{"formula": "Nb3In", "sg": "Pm-3n", "experiment": "volume = 18.64 Å³/atom (diffraction)", "xc": "SevenNet-l3i5 (machine-learned potential)", "volume per atom [Å³ per atom]": 19.0}
{"formula": "Y₂N", "sg": "P6₃mc", "xc": "PET-OMat-S (machine-learned potential)", "volume per atom [Å³ per atom]": 21.0}
{"formula": "Ag2AlFeCl6I2", "sg": "P1", "case": "1 + 1 superlattice", "xc": "HSE", "remark": "doubtful: it relaxed to a cell whose proportions differ from the given one's by over 8%", "volume per atom [Å³ per atom]": 35.5}
{"formula": "chalcopyrite zinc tin diarsenide", "experiment": "volume = 25.04 Å³/atom (diffraction)", "xc": "HSE", "volume per atom [Å³ per atom]": 25.5}
{"formula": "Pd₃Ni₃Co₂Fe₂", "sg": "Pc", "case": "(2,2) superlattice", "xc": "SevenNet-l3i5 (machine-learned potential)", "volume per atom [Å³ per atom]": 12.6}
{"formula": "BaHOBr", "sg": "P6₃mc", "xc": "MACE-MPA-0 (machine-learned potential)", "volume per atom [Å³ per atom]": 24.6}
{"formula": "IrRuGaTi", "sg": "P3m1", "case": "(3,3) superlattice", "xc": "SevenNet-l3i5 (machine-learned potential)", "volume per atom [Å³ per atom]": 14.5}
{"formula": "Ir₅WTi₆", "sg": "Cmmm", "xc": "HSE", "volume per atom [Å³ per atom]": 14.8}
{"formula": "Cu₂ScZrSi₂", "sg": "Pmn2₁", "case": "(2,2) superlattice", "xc": "GGA-PBEsol", "volume per atom [Å³ per atom]": 15.2}
{"formula": "Cd₂SiGeN₄", "sg": "P222₁", "case": "(2,2) superlattice", "xc": "r²SCAN", "volume per atom [Å³ per atom]": 12.5}
{"formula": "LaBr₂I", "sg": "P2₁/m", "xc": "MACE-MPA-0 (machine-learned potential)", "volume per atom [Å³ per atom]": 35.0}
{"formula": "CuInK₂Cl₆", "sg": "Fm3̄m", "xc": "r²SCAN", "volume per atom [Å³ per atom]": 25.2}
{"formula": "Ta2NiRh", "sg": "P2/m", "case": "4 + 4 superlattice", "xc": "HSE", "volume per atom [Å³ per atom]": 14.9}
{"formula": "Ga₃PtCo₂", "sg": "P4/mmm", "xc": "GGA-PBEsol", "volume per atom [Å³ per atom]": 12.5}
{"formula": "FeVTa₂", "sg": "P4/mmm", "xc": "WC", "volume per atom [Å³ per atom]": 14.6}
{"formula": "Ru₄HgCdP₂", "sg": "Amm2", "case": "(1,1) superlattice", "xc": "r²SCAN", "volume per atom [Å³ per atom]": 15.4}